DFT results

| Crystal | Space group | System | Theory | Remark | Result | measured |
|---|---|---|---|---|---|---|
| Au5AgCo | R3m, rhombohedral | - | SevenNet-0 (machine-learned potential) | - | lowest optical phonon at the zone centre (negative if imaginary) 17.75 cm⁻¹ | - |
| PdFe2 | P-3m1, trigonal | - | WC | - | net moment 2.0 μB per atom | - |
| ZrTi3C3 | Cmcm, orthorhombic | on the lattice of Ti3VC3 | DFT (LDA) | - | density of states within about 0.4 eV of the Fermi level 0.412 states/eV per atom | - |
| Al3MgSr | I-4m2, tetragonal | - | DFT-r2SCAN | - | volume 24 Å³ per atom | - |
| Hf2Ti3W2N7 | R3m, rhombohedral | - | PET-OMat-S (machine-learned potential) | - | energy of formation -1.2 eV per atom | - |
| Ga6NiEu | P4/mmm, tetragonal | - | MACE-MPA-0 (machine-learned potential) | without LO-TO splitting | top optical phonon 253 cm⁻¹ | - |
| Al4PAs3 | Amm2, orthorhombic | - | DFT-PBEsol | - | longitudinal speed of sound in a polycrystal 6.202 km/s; transverse speed of sound in a polycrystal 3.476 km/s; elastic Debye temperature 409.3 K | - |
| C2H6Cl2SO | P2_1, monoclinic | - | PET-MAD-S 1.6+D3(BJ) (machine-learned potential) | - | volume 13 Å³ per atom | - |
| AlGaNi2Mn2Ti2 | P-4m2, tetragonal | - | PET-OMat-S (machine-learned potential) | - | elastic constant C44 95.32 GPa; Poisson's ratio (Hill average) 0.294; longitudinal speed of sound in a polycrystal 6.551 km/s; transverse speed of sound in a polycrystal 3.541 km/s; elastic Debye temperature 505.6 K | - |
| PtFe2 | P-3m1, trigonal | - | DFT-HSE06 | - | volume 14 Å³ per atom | - |
| 1T-MoS2 | - | at 2 GPa | DFT (LDA) | - | density of states within about 0.2 eV of the Fermi level 0.420 states/eV per atom; mean Fermi velocity 3.952 10⁵ m/s | - |
| PbPtCoU2 | Pmc2_1, orthorhombic | - | PET-OMat-S (machine-learned potential) | - | shear modulus (Hill average) 27.36 GPa; Young's modulus (Hill average) 75.54 GPa; Poisson's ratio (Hill average) 0.381; longitudinal speed of sound in a polycrystal 3.080 km/s; transverse speed of sound in a polycrystal 1.352 km/s; elastic Debye temperature 165.3 K | - |
| Pt8Ir | I4/mmm, tetragonal | - | SevenNet-0 (machine-learned potential) | - | energy of formation 0.0 eV per atom | - |
| Hf2PbSrO6 | Pmma, orthorhombic | Pmma order with 33% unlike pairs | PBE0 | - | median energy of the optical transitions 9.368 eV | - |
| CuNiRh4 | P3m1, trigonal | -0.8% uniaxial strain along [0001] | SCAN+rVV10 | - | density of states within about 0.2 eV of the Fermi level 1.181 states/eV per atom; spin polarisation near the Fermi level -3.69 %; largest spin moment on one atom 1.004 μB | - |
| ZnSiO3 | R32, rhombohedral | -1% biaxial strain in the (0001) plane | DFT-r2SCAN | doubtful | hole mass (harmonic mean over directions) 1.286 m_e | - |
| Mn2Fe3Co5 | P4/mmm | - | MEAM (force field) | - | volume 11 Å³ per atom | - |
| Ni3CrSe2S2 | Cmm2, orthorhombic | - | DFT-PBEsol | - | calculated band gap 0.0 eV | - |
| C7BrF4N | Pna21 | - | r²SCAN+D3(BJ) | - | volume 14 Å³ per atom | volume = 14.34 Å³/atom (180 K, diffraction) |
| NiPtBa2O6 | Fm-3m, cubic | - | sX-LDA | - | calculated band gap 0.0 eV | - |
| C6Cl2N2S4 | P21/c | at 6 GPa | r²SCAN+D3(BJ) | - | calculated band gap 0.4 eV | - |
| V2Ta | Cmmm, orthorhombic | - | DFT-r2SCAN | - | density of states within about 0.2 eV of the Fermi level 1.514 states/eV per atom | - |
| Ca2GeAs2 | Cmc2_1, orthorhombic | - | DFT-HSE06 | - | density 4.108 g/cm³; mean distance to the nearest neighbour 2.694 Å; lattice constant a 3.955 Å; lattice constant b 19.49 Å; lattice constant c 6.346 Å; mean distance from the As site to its first shell of neighbours 2.524 Å | - |
| WTaN2 | Imm2, orthorhombic | - | MACE-MPA-0 (machine-learned potential) | - | energy of formation -0.7 eV per atom | - |
| Ni2PtAl5 | I4/mmm, tetragonal | - | PBEsol+DMFT | - | largest lasting moment of a d shell in the paramagnet 0.026 μB; largest instantaneous moment of a d shell 0.933 μB; mass enhancement of the quasiparticles 1.058 | - |
| ZrTiPt2Pd4 | P4/mmm | - | DFT-PBEsol | - | volume 15 Å³ per atom | - |
| α-WLa2O6 | - | -2.25% biaxial strain in the (001) plane, other dimensions held | HISS | - | mean electron mass 1.48 electron masses | - |
| WNb2HfC3 | R3m, rhombohedral | at 6 GPa | DFT-PBEsol | - | volume 12 Å³ per atom | - |
| V2Ti2C3N | R-3m, rhombohedral | - | DFT-PBEsol | - | lowest optical phonon at the zone centre (negative if imaginary) 170.0 cm⁻¹ | - |
| C17H15NO4 | P1, triclinic | - | PET-MAD-S 1.6+D3(BJ) (machine-learned potential) | doubtful: the cell isn't fully relaxed | volume 9 Å³ per atom | volume = 10.02 Å³/atom (293 K, diffraction) |
| Nb5Si3 | I4/mcm, tetragonal | at 12 GPa | vdW-DF2 | - | density of states within about 0.4 eV of the Fermi level 0.416 states/eV per atom | - |
| TaVAu4Ni2 | C222 | on the lattice of TaVPt4Ni2 | HSEsol | - | net moment 0.4 μB per atom | - |